formula; symmetry; case; expt.; method; remark; result
NbSn2S6; No. 12; -; -; r²SCAN+D3(BJ); -; density of states within about 0.2 eV of the Fermi level 0.203 states/eV per atom
NiCo4; No. 139; keeping the NiCu4 lattice; -; r2SCAN meta-GGA; -; "density of states within about 0.2 eV of the Fermi level 0.827 states/eV per atom; spin polarisation near the Fermi level -68.61 %; largest spin moment on one atom 1.974 μB"
ScGe3; No. 63; -; -; HSE06 hybrid DFT; doubtful: the k-mesh, or the interpolation on it, may be too coarse; density of states within about 0.2 eV of the Fermi level 0.278 states/eV per atom
Pt3Se4; No. 12; -; -; optB88-vdW; -; density of states within about 0.2 eV of the Fermi level 0.419 states/eV per atom
Y3Pt2Au3; No. 189; -; -; HSE06 hybrid DFT; -; density of states within about 0.2 eV of the Fermi level 0.497 states/eV per atom
Cr8Sn; No. 139; keeping the Fe8Sn lattice; -; DFT (PBEsol); -; density of states within about 0.2 eV of the Fermi level 1.402 states/eV per atom
RuZrWN2; R3m; -; -; DFT-LDA; -; density of states within about 0.2 eV of the Fermi level 0.467 states/eV per atom
FeRhPdMn; No. 119; -; -; DFT (PBEsol); -; "density of states within about 0.2 eV of the Fermi level 0.747 states/eV per atom; mean Fermi velocity 3.092 10⁵ m/s; spin polarisation near the Fermi level 34.79 %; largest spin moment on one atom 3.311 μB"
Hf2Ti2BiSb; No. 107; -; -; r2SCAN meta-GGA; -; density of states within about 0.2 eV of the Fermi level 0.588 states/eV per atom
Y2SnC; No. 194; -1.2% uniaxial strain parallel to [11-20]; -; HSE06 hybrid DFT; -; "density of states within about 0.2 eV of the Fermi level 0.286 states/eV per atom; energy relative to the unstrained cell 1.555 meV/atom; uniaxial stress, positive in tension -1.754 GPa"
HfAu4; No. 139; keeping the NbAu4 lattice; -; r²SCAN+D3(BJ)+SOC; -; density of states within about 0.2 eV of the Fermi level 0.515 states/eV per atom
La2NiFeSi4; No. 38; -; -; DFT (PBEsol); -; "density of states within about 0.2 eV of the Fermi level 0.574 states/eV per atom; spin polarisation near the Fermi level 13.31 %; largest spin moment on one atom 0.894 μB"
LiRu3C; No. 221; keeping the LiFe3C lattice; -; MS-PBEl; -; density of states within about 0.2 eV of the Fermi level 1.005 states/eV per atom
AuAg4NiSn2; No. 38; keeping the AuCu4NiSn2 lattice; -; EV93; -; density of states within about 0.2 eV of the Fermi level 0.341 states/eV per atom
Au2CuSn; Fm-3m; -; -; LAK; -; "density of states within about 0.2 eV of the Fermi level 0.256 states/eV per atom; mean Fermi velocity 9.423 10⁵ m/s"
C11b Ti2Pd; -; +0.5% uniaxial strain parallel to [001]; -; LAK; -; "density of states within about 0.2 eV of the Fermi level 0.591 states/eV per atom; mean Fermi velocity 4.518 10⁵ m/s"
Ba2NiPtRu2Ge4; P-4m2; +0.75% biaxial strain in the (001) plane; -; DFT (PBEsol); -; "density of states within about 0.2 eV of the Fermi level 0.426 states/eV per atom; mean in-plane stress, positive in tension 0.794 GPa"
HfTiTa2Si4; No. 47; keeping the HfTiV2Si4 lattice; -; optB88-vdW; -; density of states within about 0.2 eV of the Fermi level 0.480 states/eV per atom
MnP-type vanadium(II) sulfide; -; under biaxial strain of -0.8% in the (010) plane; -; DFT-LDA; -; density of states within about 0.2 eV of the Fermi level 0.928 states/eV per atom
RhNi2Cu2Al5; No. 99; (001) biaxial strain, ε∥ = +1%, ε⊥ = 0; -; r²SCAN+SOC; -; "density of states within about 0.2 eV of the Fermi level 0.348 states/eV per atom; energy relative to the unstrained cell 2.755 meV/atom; mean in-plane stress, positive in tension 3.379 GPa"
AlB2-type NbB2; P6/mmm; +3.6% biaxial strain in the (10-10) plane; -; DFT-LDA; -; "density of states within about 0.2 eV of the Fermi level 0.366 states/eV per atom; mean Fermi velocity 7.767 10⁵ m/s; energy relative to the unstrained cell 45.81 meV/atom; mean in-plane stress, positive in tension 21.31 GPa"
MnPt7Si2; I4/mmm; -3% uniaxial strain along [001]; -; SOGGA; -; "density of states within about 0.2 eV of the Fermi level 0.431 states/eV per atom; spin polarisation near the Fermi level 9.89 %; largest spin moment on one atom 3.745 μB"
TiAu2Al; No. 123; -; -; WC; -; "density of states within about 0.2 eV of the Fermi level 0.606 states/eV per atom; mean Fermi velocity 4.982 10⁵ m/s; spin polarisation near the Fermi level 6.43 %; largest spin moment on one atom 0.598 μB"
Sr3PtAl2InGe2; No. 38; keeping the Sr3PtAl2InSn2 lattice; -; DFT-LDA; -; density of states within about 0.2 eV of the Fermi level 0.449 states/eV per atom
B2 RhFe; No. 221; -; ordered moment 3.3 μB (for Fe, in the antiferromagnetic phase, by neutron diffraction); TM; -; "density of states within about 0.2 eV of the Fermi level 0.983 states/eV per atom; mean Fermi velocity 3.124 10⁵ m/s; spin polarisation near the Fermi level -80.83 %; largest spin moment on one atom 3.185 μB"
Cu2Ag3Sn; Cmmm; -; -; r²SCAN+SOC; -; density of states within about 0.2 eV of the Fermi level 0.277 states/eV per atom
Pt2Au3; R-3m; at 8 GPa; -; WC; -; density of states within about 0.2 eV of the Fermi level 0.446 states/eV per atom
Ti3V2; R-3m; -; -; r²SCAN+rVV10; -; density of states within about 0.2 eV of the Fermi level 1.517 states/eV per atom
SnSbSe2; P21/m; -; -; TPSS; -; density of states within about 0.2 eV of the Fermi level 0.191 states/eV per atom
MgCoPb; No. 129; -; -; vdW-DF2; -; "density of states within about 0.2 eV of the Fermi level 0.832 states/eV per atom; shear modulus (Hill average) 24.34 GPa; Young's modulus (Hill average) 63.06 GPa; elastic constant C11 95.42 GPa; elastic constant C12 32.83 GPa; elastic constant C13 31.74 GPa"
NbW2AgAl5; C2; +1% biaxial strain in the (100) plane; -; r2SCAN meta-GGA; -; "density of states within about 0.2 eV of the Fermi level 0.505 states/eV per atom; energy relative to the unstrained cell 1.710 meV/atom; mean in-plane stress, positive in tension 1.730 GPa"
ScNbZn4; No. 216; -; -; vdW-DF; -; density of states within about 0.2 eV of the Fermi level 1.478 states/eV per atom